{"formula": "SiGeC₄N₈", "sg": "P-43m", "xc": "DFT (r2SCAN)", "remark": "doubtful: the cell and its end members may not have kept one structure", "energy of mixing from SiC2N4 and GeC2N4 in the Pn-3m structure [meV/atom]": 0.055}
{"formula": "PtPdTe4", "sg": "P21/c", "xc": "DFT-PBEsol", "lattice constant a [Å]": 6.598, "lattice constant b [Å]": 6.587, "lattice constant c [Å]": 6.567, "density [g/cm³]": 9.449, "mean distance to the nearest neighbour [Å]": 2.705, "β of the conventional cell [°]": 90.84}
{"formula": "Sn₂S₂SeTe", "sg": "P3m1", "case": "substitutional As impurity at the Te site, substitution level 1/4", "xc": "DFT (LDA)", "remark": "doubtful: it includes the strain energy of another functional's geometry", "substitution energy [eV]": 0.60}
{"formula": "WTi₃Si₃Ge", "sg": "Pm", "case": "substitutional Al impurity at the Si site (next to 4 Ge, 2 Si, 4 Ti and 2 W), doped with 8.33% aluminum", "xc": "r²SCAN+rVV10", "density of states within about 0.4 eV of the Fermi level [states/eV per atom]": 0.516}
{"formula": "Cd₃F₂Br₄ (100)", "sg": "I4/mmm", "case": "film 4.0 angstroms in thickness", "xc": "DFT-PBEsol", "surface energy [J/m²]": 0.20}
{"formula": "Ga₂Al₂N₃P", "sg": "Cm", "case": "neutral vacancy on the N sublattice (site 3 of 3), supercell size: 32 atoms, reference: pure elements", "xc": "DFT-PBE", "formation energy [eV]": 3.23}
{"formula": "Ca3VCAs2", "sg": "P-6m2", "case": "neutral As-on-C antisite, 28-atom cell, from the pure elements", "xc": "DFT (r2SCAN)", "remark": "doubtful: it includes the strain energy of another functional's geometry", "formation energy [eV]": -2.33}
{"formula": "Hf₂ZrSTe₃Se₂", "sg": "Cm", "xc": "rev-vdW-DF2", "formation energy [eV per atom]": -1.15}
{"formula": "rhombohedral BTO", "xc": "HSE03", "computed widest gap near the Fermi level [eV]": 3.765, "computed gap between filled and empty levels [eV]": 3.765, "experiment": "BaTiO3 (P4mm): band gap = 3.2 eV"}
{"formula": "HfSi", "sg": "P63/mmc", "xc": "DFT-PBEsol", "remark": "doubtful: it includes the strain energy of another functional's geometry", "formation energy [eV per atom]": -0.45, "experiment": "HfSi (Pnma): formation enthalpy = -142 kJ/mol (298 K)"}
{"formula": "Y2Sc5N7", "sg": "R-3m", "case": "neutral Sc vacancy (site 3 of 3), 42-atom cell", "xc": "DFT-PBEsol", "remark": "doubtful: the moment doesn't fit the electron count, so bands are partly filled on this k-mesh", "net spin moment of the cell [μB]": 1.73, "largest spin moment on one atom [μB]": 0.163}
{"formula": "Mg₂AsCl (11-20)", "sg": "R3m", "case": "film 10.9 angstroms in thickness", "xc": "DFT-PBEsol", "mean distance to the nearest neighbour [Å]": 2.568, "distance between the film's outermost nuclei [Å]": 8.046, "shortest distance between two atoms [Å]": 2.452}
{"formula": "MgZnO2", "sg": "R-3m", "xc": "DFT-PBE", "lattice constant a [Å]": 3.042, "lattice constant c [Å]": 14.81, "density [g/cm³]": 5.106, "mean distance to the nearest neighbour [Å]": 2.136, "shortest distance between two atoms [Å]": 2.124}
{"formula": "CrB-type CaSi", "sg": "Cmcm", "case": "(001) surface, 3.9 Å film", "xc": "revPBE+D3(BJ)", "work function [eV]": 2.62}
{"formula": "Ba₃TaTi₂O₉", "sg": "P2/m", "case": "substitutional Bi impurity at the Ti site, substitution level 1/4", "xc": "DFT (r2SCAN)", "remark": "doubtful", "density of states within about 0.4 eV of the Fermi level [states/eV per atom]": 0.154}
{"formula": "r-boron nitride", "case": "sheet, 1L", "xc": "r²SCAN+rVV10", "cleavage energy [J/m²]": 0.36}
{"formula": "WRuSi", "sg": "P31m", "case": "neutral vacancy on the Si sublattice (9-fold site), supercell size: 27 atoms, reference: pure elements", "xc": "DFT-PBEsol", "formation energy [eV]": 3.15}
{"formula": "MoSiC₂", "sg": "P3m1", "case": "neutral vacancy on the Si sublattice (site 1 of 2), supercell size: 32 atoms, reference: pure elements", "xc": "DFT (r2SCAN)", "formation energy [eV]": 5.52}
{"formula": "Ti₆CN₅", "sg": "P-1", "xc": "DFT (r2SCAN)", "lattice constant a [Å]": 3.003, "lattice constant b [Å]": 5.205, "lattice constant c [Å]": 7.944}
{"formula": "CdPb (11-20)", "sg": "P-6m2", "case": "film 5.1 angstroms in thickness", "xc": "DFT-PBE", "work function [eV]": 3.73}
{"formula": "GdCuAs₂ (100)", "sg": "P4/nmm", "case": "film 7.9 angstroms in thickness", "xc": "DFT-PBE", "largest spin moment on one atom [μB]": 6.907}
{"formula": "Hf₂ZrSe₆", "sg": "C2/m", "case": "sheet, 2 monolayers", "xc": "HSE06@PBE", "computed band gap [eV]": 1.13}
{"formula": "cubic RbBH4", "sg": "F-43m", "case": "(001) surface, 17.4 Å film", "xc": "hybrid DFT (HSE06)", "computed band gap [eV]": 6.74}
{"formula": "WGeSi", "sg": "I4mm", "xc": "DFT (r2SCAN)", "density of states within about 0.4 eV of the Fermi level [states/eV per atom]": 0.152}